First-principles data

Compound & Space group & Case & measured & Functional & Cell volume per atom [Å^3/atom] \\
\hline
PtCu3 & Pm-3m & at 6 GPa & - & PW91 & 12.5 \\
m-zirconium(IV) oxide & - & at 3 GPa & ZrO2 (P21/c) at ambient pressure: volume 11.74 Å³/atom (diffraction) & PET-OMAD-S (machine-learned potential) & 11.3 \\
cubic CdO (cadmium monoxide) & Fm-3m & at 2 GPa & CdO (Fm-3m) at ambient pressure: volume 12.95 Å³/atom (diffraction) & GGA-PBE & 13.5 \\
B2AsSb & R3m & - & - & MACE-MPA-0 (machine-learned potential) & 16.2 \\
zinc blende boron monophosphide & - & - & volume 11.77 Å³/atom (diffraction) & GFN1-xTB (tight binding) & 12.0 \\
L12 PdCu3 & Pm-3m & - & volume 12.56 Å³/atom (diffraction) & CHGNet 0.3.0 (machine-learned potential) & 12.8 \\
cooperite (platinous sulfide) & - & ε_[001] = -1.5%, uniaxial & unstrained PtS (P42/mmc): volume 18.36 Å³/atom (diffraction) & r²SCAN & 18.7 \\
rutile MgF2 & P42/mnm & - & volume 10.87 Å³/atom (diffraction) & PBEsol+D3 & 11.1 \\
hexagonal Be (beryllium) & P63/mmc & at 5 GPa & Be (P63/mmc) at ambient pressure: volume 8.11 Å³/atom (diffraction) & PBE+D3 & 7.3 \\
α-elemental magnesium & - & under biaxial strain of +3% in the (10-10) plane & unstrained Mg (P63/mmc): volume 23.79 Å³/atom (diffraction) & PET-OMAD-S (machine-learned potential) & 23.4 \\
trigonal MgZnO2 & P3m1 & - & - & GGA-PBEsol & 11.8 \\
Na3LiBr4 & Pm-3m & - & - & GGA-PBE & 26.0 \\